| Formula | Space group | System | experiment | Functional | Remark | Result |
|---|---|---|---|---|---|---|
| Cs2RbTlCl4 | I4/mmm | - | - | HSE06 | - | lattice constant a 6.833 Å; lattice constant c 13.66 Å; density 3.633 g/cm³; mean distance to the nearest neighbour 3.382 Å; shortest distance from Tl to its first shell of neighbours 3.329 Å; longest distance from Tl to its first shell of neighbours 3.416 Å |
| orthorhombic Cd2ZnTe3 | Cmc21, #36 | - | - | Stillinger-Weber (force field) | - | shear modulus (Hill average) 20.27 GPa; Young's modulus (Hill average) 53.07 GPa; Poisson's ratio (Hill average) 0.309; longitudinal speed of sound in a polycrystal 3.549 km/s; transverse speed of sound in a polycrystal 1.866 km/s; elastic Debye temperature 195.7 K |
| CsYSeTe | R3m | - | - | r2SCAN | - | lowest optical phonon at the zone centre (negative if imaginary) 51.38 cm⁻¹; mean lattice thermal conductivity at 300 K 1.897 W/(m K); lattice thermal conductivity across the c axis at 300 K 2.285 W/(m K); lattice thermal conductivity along the c axis at 300 K 1.119 W/(m K); mean lattice thermal conductivity at 300 K with a single isotope of each element 1.904 W/(m K) |
| rhombohedral CrFeF6 | R-3, #148 | - | - | PBEsol | not the ground state | formation energy -2.4 eV per atom |
| MgSiO3 | R3c | - | MgSiO3 (Pbca): volume = 10.42 Å³/atom (diffraction) | rigid-ion Morse (force field) | - | volume 9 Å³ per atom |
| Rb2CdF4 | I4/mmm | +0.8% biaxial strain in the (001) plane | unstrained Rb2CdF4 (K2NiF4 type, I4/mmm): a = 4.414, c = 13.98 Å | r2SCAN | - | lattice constant a 4.446 Å; lattice constant c 13.83 Å; density 4.367 g/cm³; mean distance to the nearest neighbour 2.356 Å; shortest distance from Cd to its first shell of neighbours 2.201 Å; longest distance from Cd to its first shell of neighbours 2.223 Å |
| orthorhombic In3Ga2P3As2 | Imm2, #44 | - | - | HSE06 | - | volume 25 Å³ per atom |
| tetragonal niobium arsenide | I41md, #109 | (110) biaxial strain, ε = +2% | - | vdW-DF3-opt2 | - | energy relative to the unstrained cell 15.56 meV/atom; mean in-plane stress, positive in tension 7.117 GPa |
| trigonal MgZnS2 | P3m1, #156 | - | - | HSE06+BSE | - | refractive index at 589 nm with excitons 2.429 |
| NaMgSb | F-43m | - | - | PBEsol on HSE06 bands with spin–orbit coupling | - | electron mobility at 300 K (mean over directions) 872.5 cm²/(V s); hole mobility at 300 K (mean over directions) 56.87 cm²/(V s) |
| cubic MgScIrSi | F-43m, #216 | - | - | PET-OMat-S (machine-learned potential) | - | lowest optical phonon at the zone centre (negative if imaginary) 137.4 cm⁻¹; mean lattice thermal conductivity at 300 K 2.457 W/(m K); mean lattice thermal conductivity at 300 K with a single isotope of each element 2.480 W/(m K) |
| orthorhombic Mo2RhAl | Pmmm, #47 | - | - | PBEsol | - | volume 14 Å³ per atom |
| cubic CrCo3 | Pm-3m, #221 | - | - | PBEsol | doubtful: a reported test of magnetic order or of stability may not show what is said of it | net magnetic moment 0.1 μB per atom |
| tetragonal Mg8Cu2AlZn | P422, #89 | under uniaxial strain of +1% in the [001] direction, other dimensions fixed | - | SevenNet-l3i5 (machine-learned potential) | - | lowest optical phonon at the zone centre (negative if imaginary) 91.15 cm⁻¹ |
| tetragonal KRb3Sr4BiAs3 | I4mm, #107 | - | - | HSE06 | - | density 3.585 g/cm³; mean distance to the nearest neighbour 3.258 Å; lattice constant a 7.827 Å; lattice constant c 16.33 Å; mean distance from Bi to its 5 nearest neighbours 3.379 Å; mean distance from As to its 5 nearest neighbours 3.197 Å |
| cubic potassium tantalum oxide | - | (110) biaxial strain, ε = +0.75% | unstrained KTaO3 (Pm-3m): band gap = 3.6 eV (powder, diffuse reflectance absorption spectroscopy) | TASK | - | calculated band gap 3.1 eV |
| Ga2Al2P3Sb | Cm | - | - | PET-OMat-S (machine-learned potential) | - | bulk modulus 67 GPa |
| triclinic SbSe2S3F | P1, #1 | - | - | PET-MAD-S 1.6+D3(BJ) (machine-learned potential) | without LO-TO splitting | highest zone-center phonon frequency 456 cm⁻¹ |
| trigonal Ga5Sc3N8 | P3m1, #156 | lattice fixed to that of Ga5Al3N8 | - | HSE06 | - | calculated band gap 4.0 eV |
| rhombohedral SrCa3Ag6Ge2 | R3m, #160 | - | - | PBEsol | doubtful: it relaxed to a cell whose proportions differ from the given one's by over 8% | calculated band gap 0.0 eV |
| cubic NbRh7 | Fm-3m, #225 | - | - | PET-MAD-S 1.6 (machine-learned potential) | - | formation energy -0.3 eV per atom |
| trigonal Ba2H3Cl | P-3m1, #164 | - | - | LAK | - | formation energy -1.3 eV per atom |
| orthorhombic Au2SiTe3 | Cmc21, #36 | - | - | r²SCAN+D3(BJ) | without LO-TO splitting | highest zone-center phonon frequency 373 cm⁻¹ |
| tetragonal Ag2CdPbS4 | I-42m, #121 | - | - | HSE06 | - | calculated smallest direct gap 0.601 eV; hole mass (harmonic mean over directions) 0.267 m_e |